First-principles data

formula	symmetry	case	functional	remark	result	measured
monoclinic La$_4$NiPt$_3$Sn$_2$	Cm, #8	(010)-plane biaxial strain: +1%	PBEsol	-	R at 589 nm 52.28 %; index of refraction at 589 nm 3.017; extinction coefficient at 589 nm 3.026; index of refraction at 193 nm 1.150; extinction coefficient at 193 nm 2.139	-
tetragonal Hf$_4$NiP	P4/mcc, #124	-	PBEsol	-	DOS within ~0.4 eV of E$_F$ 0.811 states/eV per atom	-
orthorhombic LaOsAl$_4$	Pmma, #51	-	r2SCAN	-	mean atomic volume 19 A^3/atom	-
Cd5MgS3Se3	P3m1	-	HSE06@PBE	-	computed minimum direct band gap 1.732 eV	-
tetragonal Ba$_2$Zn$_7$Ga	P$\bar{4}$m2, #115	-	r2SCAN	-	mean atomic volume 22 A^3/atom	-
cubic RbKZnSe	F$\bar{4}$3m, #216	-	r2SCAN	-	mean atomic volume 33 A^3/atom	-
monoclinic Ir$_6$Pt	C2/m, #12	-	MACE-MPA-0 (machine-learned potential)	-	mean atomic volume 14 A^3/atom	-
tetragonal Ag$_2$AuSbTe$_4$	I$\bar{4}$2m, #121	-	MACE-MPA-0 (machine-learned potential)	-	mean atomic volume 34 A^3/atom	-
cubic U$_3$ReO$_{12}$	Im$\bar{3}$m, #229	-	PBEsol+U	-	maximum atom-resolved spin moment 0.234 μ_B	-
triclinic C$_{18}$H$_{18}$Cl$_2$N$_2$O$_2$	P$\bar{1}$, #2	(010)-plane biaxial strain: -2%	r2SCAN+D3(BJ)	-	a 4.117 Å; cell parameter along the b axis 8.855 Å; c-axis lattice parameter 11.60 Å; mass per unit volume 1.523 g cm⁻³; mean NN distance 1.138 Å; shortest center-to-vertex distance in the Cl coordination polyhedron 1.742 Å	C18H18Cl2N2O2 (P-1): a = 4.488, b = 8.785, c = 11.987 Å (295 K, on the paper's own axes)
Co2CuNi2Al5	Amm2	-	PBEsol	-	DOS within ~0.2 eV of E$_F$ 0.461 states/eV per atom	-
cubic Zr$_4$Au$_4$AlGa$_3$	P$\bar{4}$3m, #215	+1% strain applied along the [001] axis	PET-OMat-S (machine-learned potential)	-	mean atomic volume 21 A^3/atom	-
cubic CoAu$_7$	Fm$\bar{3}$m, #225	-	WC	not the ground state	mean atomic volume 17 A^3/atom	-
cubic CsKUBr$_6$	F$\bar{4}$3m, #216	(111) in-plane biaxial strain of +1.5%, no out-of-plane cell relaxation	HSE03	-	magnetic moment 0.2 Bohr magnetons per atom	-
triclinic Ba$_8$Sn$_3$GeP$_8$	P1, #1	(001)-plane biaxial strain: -1.6%	HSEsol	-	computed minimum direct band gap 0.817 eV	-
cubic BaIn$_3$	Pm$\bar{3}$m, #221	-	r2SCAN	-	E$_{form}$ -0.3 eV per atom	-
Pt5ZnAl2	Cmmm	-	PET-OMat-S (machine-learned potential)	-	minimum optical phonon frequency ω$_{min}$ at the Γ point (imaginary modes negative) 32.99 cm^-1	-
tetragonal Cu$_2$CoAl$_2$	I4/mmm, #139	-	PET-OMat-S (machine-learned potential)	-	C$_{11}$ 105.2 GPa; C$_{12}$ 139.5 GPa; C$_{13}$ 99.46 GPa; C$_{33}$ 177.4 GPa; C$_{44}$ 89.64 GPa	-
monoclinic C$_{12}$H$_{12}$S$_4$	C2/m, #12	at 4.5 gigapascals	rev-vdW-DF2	-	computed band gap E$_g$ 1.5 eV	-
rhombohedral Zr$_7$Ni$_6$	R$\bar{3}$m, #166	-	SevenNet-l3i5 (machine-learned potential)	without LO-TO splitting	top zone-centre optical mode 238 cm^-1	-
trigonal W$_2$VSnS$_8$	P3m1, #156	-	rev-vdW-DF2	-	magnetic moment 0.1 Bohr magnetons per atom	-
orthorhombic Mn$_3$Pt$_4$Ni	Cmmm, #65	+3.6% strain applied along the [100] axis	PBEsol	-	mean atomic volume 14 A^3/atom	-
orthorhombic Mn$_5$Ir	Cmmm, #65	-	r2SCAN	-	a 3.909 Å; cell parameter along the b axis 11.16 Å; c-axis lattice parameter 3.895 Å; mass per unit volume 9.128 g cm⁻³; mean NN distance 2.677 Å	-
tetragonal Ta$_4$W	I4/m, #87	-	r2SCAN	-	DOS within ~0.2 eV of E$_F$ 0.998 states/eV per atom	-